SevenNet-l3i5 (machine-learned potential) gives hcp nickel (P6_3/mmc, no. 194) (remark: without LO-TO splitting) a highest zone-center phonon of 293 cm⁻¹.
PBE+rVV10L gives FeIr3Ni3Ge (P4mm) (remark: not the ground state) a magnetic moment of 0.4 μB per atom.
PBE gives Ti2NbCN2 (P3m1, no. 156) (remark: doubtful: it includes the strain energy of another functional's geometry) a formation energy of -1.3 eV per atom.
PBEsol predicts that MnFe2Ni3 (Pmmm) has a density of states within about 0.2 eV of the Fermi level of 1.082 states/eV per atom, a spin polarisation near the Fermi level of 27.60 % and a largest spin moment on one atom of 2.432 μB.
r2SCAN gives CsP4F13 (I-4) a volume of 17 Å³ per atom.
r2SCAN predicts that MgGeN2 (R3m) (+1.5% biaxial strain in the (0001) plane, other dimensions held) has a calculated smallest direct gap of 0.438 eV. Experiment gives MgGeN2 (Pna21) a band gap of 4.28 eV (film, optical transmittance).
CHGNet 0.3.0 (machine-learned potential) gives ZnNi2O4 (Fd-3m) (+2% biaxial strain in the (111) plane) a volume of 11 Å³ per atom.
LAK gives Cs4CdNi3F12 (R-3m, no. 166) (+3.6% biaxial strain in the (0001) plane) a largest spin moment on one atom of 1.768 μB.
PBE+D3 gives Ge3Si3N8 (Pm, no. 6) (-1% biaxial strain in the (010) plane) a hole mass (harmonic mean over directions) of 1.120 m_e.
PET-OMat-S (machine-learned potential) gives Fe3Sb (Pm-3m) a lowest optical phonon at the zone centre (negative if imaginary) of 126.9 cm⁻¹.
r2SCAN predicts that TaVCN (P31m, no. 157) has a density of states within about 0.4 eV of the Fermi level of 0.603 states/eV per atom.
PET-MAD-S 1.6 (machine-learned potential) gives PbSi7C8 (P3m1) (+1.5% uniaxial strain along [0001]) an energy relative to the unstrained cell of 3.165 meV/atom and a uniaxial stress, positive in tension of 5.972 GPa.
revTPSS predicts that Bi2FeAlO6 (R3, no. 146) has a largest spin moment on one atom of 3.991 μB.
optB88-vdW gives TaWSe4 (P-6m2, no. 187) (+1% uniaxial strain along [11-20]) a density of states within about 0.2 eV of the Fermi level of 0.437 states/eV per atom.
PBE gives MgZn2O3 (Cmc2_1, no. 36) (+3% biaxial strain in the (001) plane) a volume of 13 Å³ per atom.
PBE predicts that PbZnSSe (R3m, no. 160) has a formation energy of -0.5 eV per atom.